First-principles data

Experiment gives NiFe2O4 (trevorite, Fd-3m) a bulk modulus of 182.3 GPa (adiabatic, ultrasonic). We ran rev-vdW-DF2 on inverse spinel NiFe₂O₄ (space group #74) and found that its compression modulus is 180 GPa.
As measured, ZrB12 (Fm-3m) has a bulk modulus of 234 GPa (from elastic constants measured at low temperature). We ran vdW-DF-cx on the zirconium boride ZrB₁₂ (space group #225) and found that its compression modulus is 233 GPa.
We ran HSEsol on the cesium manganese bromide CsMnBr₃ (space group #194) and found that its compression modulus is 15 GPa.
Experimentally, Sb2S3 (Pnma) has a bulk modulus of 26.9 GPa (pressure-volume equation of state). We ran r²SCAN+D3 on stibnite Sb₂S₃ and found that its compression modulus is 28 GPa.